Calculated properties

[r2SCANh] Tl2CeCu2S4 [C2/m]: calculated energy gap = 1.18 eV
[r2SCAN meta-GGA] Fe13Pt3 [Amm2, #38]: calculated energy gap = 0.00 eV
[GW (G0W0@r2SCAN)] Cd4ZnTe5 [R3m], start: r²SCAN: calculated energy gap = 1.71 eV [measured: Cd4ZnTe5 (alloy, F-43m): band gap 1.57 eV (300 K, optical transmission cut-on)]
[HSE06 hybrid DFT] BaCu4S4 [P-3m1, #164]: calculated energy gap = 0.00 eV
[HSE06 hybrid DFT] SbO(PO4) [C2/c, #15]: calculated energy gap = 4.84 eV
[DD-RSH-CAM with spin-orbit coupling] B1 rubidium iodide: calculated energy gap = 6.38 eV [measured: band gap 6.1 eV (rocksalt)]
[r2SCAN meta-GGA] columbite-type stannic oxide: calculated energy gap = 2.04 eV [measured: SnO2 (Pbcn): band gap 3.74 eV (film, optical transmission)]
[HSE06 hybrid DFT] Ca2V2O7 [C2/m]: calculated energy gap = 4.78 eV [measured: Ca2V2O7 (P-1): band gap 2.67 eV (powder, UV-visible absorption edge)]
[HSE06 hybrid DFT] SrSmAl3O7 [Cmm2, #35] (remark: 4f levels left out): calculated energy gap = 5.96 eV
[HSE06 hybrid DFT] Cs2Ag2ZrSe4 [C222]: calculated energy gap = 2.74 eV
[r2SCAN meta-GGA] MgCdSi2As4 [I-4, #82]: calculated energy gap = 1.55 eV
[r2SCAN meta-GGA] La2SbS5 [Pbam, #55]: calculated energy gap = 0.00 eV
[G0W0 with spin-orbit coupling] chalcopyrite LiInTe2 [I-42d]: calculated energy gap = 2.44 eV [measured: band gap 1.46 eV (chalcopyrite)]
[HSE06 hybrid DFT] Nd4OS4Cl2 [Cmc2_1, #36] (remark: 4f levels left out): calculated energy gap = 3.78 eV
[HSE06 hybrid DFT] SrIrO4 [C2/c]: calculated energy gap = 1.92 eV
[r2SCAN+U] CeVO4F [C2/m, #12]: calculated energy gap = 1.69 eV
[DD-r2SCANH with spin-orbit coupling] Ag3CuS2 [I4_1/a, #88]: calculated energy gap = 2.00 eV [measured: Ag3CuS2 (jalpaite, I41/amd): band gap 1.05 eV (298 K, direct)]
[r2SCANh] Tb2Sn2O7 [Fd-3m] (remark: 4f levels left out): calculated energy gap = 4.53 eV
[r2SCAN meta-GGA] Ni2InGe [P2_1/m, #11]: calculated energy gap = 0.00 eV
[HSE06 hybrid DFT] Cu3SnP7 [P21/m]: calculated energy gap = 1.17 eV
[r2SCAN+rVV10] NbW3 [Fm-3m, #225]: calculated energy gap = 0.00 eV
[r2SCAN+D4] gallium(III) nitride: calculated energy gap = 2.38 eV [measured: band gap 3.4 eV (hexagonal)]
[HSE06 hybrid DFT] InSiTe3 [R-3]: calculated energy gap = 1.33 eV
[HSE06 hybrid DFT] Cu2ZnSiSe2S2 [C2, #5]: calculated energy gap = 2.11 eV
[HSE06 hybrid DFT] wurtzite-stannite Ag2HgGeS4: calculated energy gap = 1.32 eV
[HSE06 hybrid DFT] NaHgF3 [R3c, #161]: calculated energy gap = 3.41 eV
[HSE06 hybrid DFT] hafnium tungstate [C2/c, #15]: calculated energy gap = 4.79 eV
[HSE06 hybrid DFT] PbIn2Te4 [Cccm]: calculated energy gap = 1.33 eV
[HSE06 hybrid DFT] Th2S3-type titanium sesquioxide: calculated energy gap = 0.88 eV [measured: Ti2O3 (α, R-3c): band gap 0.1 eV (approximate value)]
[HSE06 hybrid DFT] Nd3GaO6 [Cmc2_1, #36] (remark: 4f levels left out): calculated energy gap = 5.29 eV
[HSE06 hybrid DFT] Tl3MnO4 [P6_3, #173]: calculated energy gap = 2.69 eV
[HSE06 hybrid DFT] CsPrMnTe3 [Cmcm, #63] (remark: 4f levels left out): calculated energy gap = 2.11 eV